Simulation summary

crystal	space group	method	volume [Å³/atom]	experiment
L12 PaIr3	-	r²SCAN	17	volume = 16.57 Å³/atom (diffraction)
ThInPo	I4/mmm	r²SCAN	31	-
tetragonal CaZrV2O8	No. 119	r²SCAN	13	-
trigonal MgCd3Cl8	No. 164	r2SCAN+rVV10	24	-